Calculated properties

| formula | symmetry | case | functional | average volume per atom [Å³ per atom] | expt. |
|---|---|---|---|---|---|
| stannite CdCu2GeSe4 | - | - | LDA | 22 | - |
| Pb3Mg3S5Se | No. 156 | - | PBEsol | 22 | - |
| Pt2SnSi | Pmn21 | -1% biaxial strain in the (001) plane | PET-OMAD-S (machine-learned potential) | 17 | - |
| Al3Sc4N7 | No. 160 | - | MACE-MPA-0 (machine-learned potential) | 10 | - |
| NiCo3Si8 | No. 47 | - | PET-OMAD-S (machine-learned potential) | 13 | - |
| Ni3Hf2Ge | No. 194 | - | PBE | 14 | - |
| Cu2AgNi | No. 11 | biaxial ε∥ = -2%, (010) plane | PET-MAD-S 1.6 (machine-learned potential) | 12 | - |
| PbCa3 | No. 221 | biaxial ε∥ = +1%, (110) plane | PET-OMat-S (machine-learned potential) | 34 | - |
| rutile HfO2 | P42/mnm | - | r2SCAN | 12 | HfO2 (P21/c): volume 11.53 Å³/atom (diffraction) |
| ordered PbS0.5Se0.5 | No. 129 | - | LDA | 26 | - |
| ordered CdSn0.5Si0.25Ge0.25O3 | No. 148 | - | MACE-MPA-0 (machine-learned potential) | 11 | - |
| W3NbC2N2 | No. 25 | - | PBEsol | 10 | - |
| ordered Mg0.5Zn0.5SiN2 | No. 7 | - | PBEsol | 11 | - |
| ordered Sc0.5Al0.5N | No. 123 | - | PBEsol | 10 | - |
| Mn2Fe3 | Fmmm | - | MACE-MPA-0 (machine-learned potential) | 11 | - |
| MnCs2Cl6 | No. 225 | - | MACE-MPA-0 (machine-learned potential) | 33 | - |
| gamma-CuBr | F-43m | +1% uniaxial strain along [111] | GFN1-xTB (tight binding) | 25 | unstrained CuBr (F-43m): volume 23.09 Å³/atom (diffraction) |
| ordered SnS0.2Se0.2Te0.6 | No. 107 | biaxial ε∥ = +3%, (110) plane | PBE | 33 | - |
| L21 InAg2La | - | biaxial ε∥ = +3%, (110) plane | PBEsol | 23 | unstrained InAg2La (Fm-3m): volume 22.90 Å³/atom (diffraction) |
| In | No. 12 | - | PBE | 28 | In (I4/mmm): volume 25.49 Å³/atom (diffraction) |
| Ba2ZnWO6 | Fm-3m | - | PBEsol | 13 | volume 13.37 Å³/atom (diffraction) |
| VTaO4 | Cmc21 | - | CHGNet 0.3.0 (machine-learned potential) | 12 | - |
| Ga2PdLa | No. 65 | under 9 GPa | PET-OMAD-S (machine-learned potential) | 19 | - |
| ordered CoGe0.4Si0.6 | No. 123 | - | SevenNet-l3i5 (machine-learned potential) | 11 | - |
| cobalt blue (Al2CoO4) | - | - | PBEsol | 9 | - |
| GaAl2As3 | No. 119 | - | MACE-MPA-0 (machine-learned potential) | 23 | - |
| Cu2Ca3O4Cl2 | No. 139 | - | PBE | 15 | - |
| Ga3In3PAs5 | No. 25 | ε_[001] = -0.75%, uniaxial | PBEsol | 25 | - |
| AlGa2As3 | No. 8 | - | GFN1-xTB (tight binding) | 23 | - |
| KC | No. 142 | - | PET-OMAD-S (machine-learned potential) | 26 | volume 26.00 Å³/atom (diffraction) |
| SnC | No. 186 | ε_[1-100] = +3%, uniaxial | PBE | 17 | - |
| zinc-blende CuCl | F-43m | +4.5% uniaxial strain along [110] | PBEsol | 19 | unstrained CuCl (F-43m): volume 19.90 Å³/atom (diffraction) |